First-principles data

1. Nb5Te4 (I4/m, No. 87), biaxial ε∥ = -1%, (001) plane: DFT-r2SCAN volume 22.0 Å³/atom; vs measured: unstrained Nb5Te4 (I4/m): volume 21.63 Å³/atom (diffraction)
2. Bi4SSc5 (I4/mmm, No. 139): DFT-r2SCAN D_calc 7.136 g cm⁻³, mean nearest-neighbour distance 2.826 Å, lattice constant a 4.166 Å, lattice parameter c 29.30 Å, average distance from the S site to its 6 nearest neighbors 2.825 Å
3. K2NiF4-type F4NiRb2, uud state: EV93 computed band gap 1.37 eV
4. In3SSe3 (R-3m, No. 166): DFT-HSE06 volume 26.7 Å³/atom
5. NbGeO4 (Cmmm), +2% biaxial strain in the (001) plane: DFT (LDA) density of states within about 0.2 eV of the Fermi energy 0.270 states/eV per atom
6. rutile IrO2: DFT-HSE06 (remark: doubtful: it includes the strain energy of another functional's geometry) formation energy from the elements -0.76 eV/atom; vs measured: formation enthalpy -57.7 kcal/mol, or -0.834 eV/atom (TiO2 type, 298 K)
7. UFe3B2 (P6/mmm), +4.5% biaxial strain in the (0001) plane: SCAN+rVV10 density of states within about 0.2 eV of the Fermi energy 0.864 states/eV per atom, E_strain 70.66 meV/atom, avg. in-plane stress (+ = tension) 23.07 GPa
8. 2H-PbI2 (P-3m1): r²SCAN+rVV10 (remark: without LO-TO splitting) maximum zone-center phonon frequency (no LO-TO splitting) 114 cm-1; vs measured: PbI2 (layered hexagonal, P-3m1): highest zone-centre phonon 94.1 cm⁻¹ (film, 300 K, Raman)
9. Zr5CrN6 (C2/m), on the lattice of Ti5CrN6: PBEsol+DMFT maximum PM-phase persistent d-shell moment 1.197 μB, largest equal-time local magnetic moment of any d shell 2.075 μB, quasiparticle mass enhancement factor m*/mb 1.775
10. MgPd2Pt (P4/mmm, No. 123): PET-MAD-S 1.6 (machine-learned potential) volume 15.2 Å³/atom
11. Y2Nb3FeGe4 (C222): DFT-r2SCAN D_calc 7.004 g cm⁻³, mean nearest-neighbour distance 2.665 Å, lattice constant a 5.688 Å, unit-cell parameter b 11.77 Å, lattice parameter c 5.685 Å, average distance from the Fe site to its 8 nearest neighbors 2.713 Å
12. C4GeSn (Cm, No. 8): PET-OMAD-S (machine-learned potential) volume 11.8 Å³/atom
13. Cs2CaCu2S4 (C2/m): PET-OMAD-S (machine-learned potential) formation energy from the elements -0.99 eV/atom
14. SiCl3 (R-3), -2.4% biaxial strain in the (0001) plane, other dimensions held: HSE06+D3 mean nearest-neighbour distance 2.026 Å, min. Cl–1NN distance 2.026 Å, longest Cl bond length in the first coordination shell 2.026 Å
15. C3Hf2V2 (C2/m, No. 12): DFT-PBEsol formation energy from the elements -0.78 eV/atom
16. MgMo5Se8 (F-43m, No. 216): DFT-r2SCAN computed band gap 0.31 eV